We ran DFT-PBEsol on bismuth antimonide in R3m, No. 160 (+4.5% [0001] uniaxial strain) and found that its volume is 34.6 Å³ per atom.
We ran DFT-PBEsol on InGaAsSb in Cm (+1% biaxial strain in the (010) plane) and found that its volume is 29.1 Å³ per atom.
We ran PET-OMat-S (machine-learned potential) on CdMgSSe in R3m, No. 160 and found that its volume is 26.4 Å³ per atom.
Measurements on LuAu (Pm-3m) find a volume of 21.35 Å³/atom (diffraction). We ran PET-MAD-S 1.6 (machine-learned potential) on B2 LuAu and found that its volume is 21.3 Å³ per atom.
We ran RPBE on MgCd2O3 in P3m1, No. 156 and found that its volume is 15.9 Å³ per atom.
We ran DFT-PBE on Hg3Cd3STe5 in Pmmm and found that its volume is 27.6 Å³ per atom.
When Ag3Sb (Pmm2) is measured, the volume is 18.69 Å³/atom (diffraction). When dyscrasite (Ag3Sb) in Pmm2, No. 25 is calculated with DFT-r2SCAN, the volume is 19.7 Å³ per atom.
When Ge2SbGaTe5 in P3m1 (-1% biaxial strain in the (0001) plane) is calculated with rev-vdW-DF2, the volume is 28.0 Å³ per atom.
When ordered Cd0.5Zn0.5S in Ima2, No. 46 is calculated with DFT (LDA), the volume is 21.4 Å³ per atom.
When copper indium phosphorus selenide in P-31c, No. 163 is calculated with SevenNet-0+D3(BJ) (machine-learned potential), the volume is 22.4 Å³ per atom.
We ran PET-OMat-S (machine-learned potential) on GaB2AsSb2 in P3m1, No. 156 and found that its volume is 20.0 Å³ per atom.
When MoWO5 in I4mm, No. 107 is calculated with MACE-MPA-0 (machine-learned potential), the volume is 18.8 Å³ per atom.
We ran DFT-r2SCAN on BaPbTi2O6 in Pmm2 (+3% biaxial strain in the (100) plane) (remark: doubtful: it relaxed to a cell whose proportions differ from the given one's by over 8%) and found that its volume is 13.4 Å³ per atom.
When unstrained ZnSiO3 (C2/c) is measured, the volume is 11.05 Å³/atom (diffraction). When ZnSiO3 in Ibam (+1% uniaxial strain along [010]) is calculated with SevenNet-0 (machine-learned potential), the volume is 14.5 Å³ per atom.
We ran PET-OMat-S+D3(BJ) (machine-learned potential) on Mg6ZnS7 in R-3m, No. 166 (-2% [0001] uniaxial strain) and found that its volume is 16.8 Å³ per atom.
We ran PET-MAD-S 1.6 (machine-learned potential) on ordered Ge0.25Si0.75 in P2/m, No. 10 (+2.4% equibiaxial strain in (001)) and found that its volume is 21.5 Å³ per atom.
We ran DFT (LDA) on BiPSeTe2 in R3m, No. 160 and found that its volume is 26.5 Å³ per atom.
Measurements on NbN (Fm-3m) find a volume of 10.52 Å³/atom (diffraction). We ran DFT-PBE on δ-niobium(III) nitride and found that its volume is 10.8 Å³ per atom.
We ran DFT-PBEsol on Nb2CO in R-3m and found that its volume is 11.2 Å³ per atom.
When Mn5S8 in C2/m, No. 12 is calculated with DFT-PBEsol, the volume is 14.6 Å³ per atom.
In the lab, unstrained NaNO3 (R-3c) shows a volume of 12.69 Å³/atom (diffraction). When nitratine (nitrate of soda) in R-3c, No. 167 (-0.75% equibiaxial strain in (0001)) is calculated with DFT-PBEsol, the volume is 12.3 Å³ per atom.
When ordered Zr0.5Ti0.5O2 in P-4m2, No. 115 (under an applied pressure of 2 GPa) is calculated with DFT-PBE, the volume is 10.7 Å³ per atom.
In experiments on PtFe (P4/mmm) at ambient pressure, the volume is 13.80 Å³/atom (diffraction). We ran DFT-PBEsol on L10 PtFe (under an applied pressure of 6 GPa) and found that its volume is 13.2 Å³ per atom.
Experimentally, Co (Fm-3m) has a volume of 11.17 Å³/atom (diffraction). When Co in I4/mmm is calculated with DFT-PBE, the volume is 11.0 Å³ per atom.
When ordered InP0.5As0.5 in P-4m2, No. 115 is calculated with DFT-r2SCAN, the volume is 27.1 Å³ per atom.
We ran DFT-PBE on La2ScAlO6 in P-6m2, No. 187 and found that its volume is 14.7 Å³ per atom.
We ran PET-OMat-S (machine-learned potential) on Au4In3Sn in Pmm2, No. 25 (-1.5% equibiaxial strain in (010)) and found that its volume is 21.8 Å³ per atom.
When ordered Mg0.375Cd0.625O in Pm, No. 6 is calculated with DFT-PBE, the volume is 15.0 Å³ per atom.
When TaNbMo2S8 in Pm (-3.6% uniaxial strain along [010]) is calculated with r2SCAN+D3(BJ), the volume is 18.1 Å³ per atom.
In experiments on HO (P41212), the volume is 8.24 Å³/atom (diffraction). When HO in P4_12_12, No. 92 is calculated with r2SCAN+D3(BJ), the volume is 7.2 Å³ per atom.
As measured, Li2Pt (P6/mmm) has a volume of 13.52 Å³/atom (diffraction). We ran PET-MAD-S 1.6 (machine-learned potential) on Li2Pt in P6/mmm and found that its volume is 13.3 Å³ per atom.
When ordered Mg0.375Zn0.625O in Pm, No. 6 is calculated with rigid-ion Morse (force field), the volume is 11.8 Å³ per atom.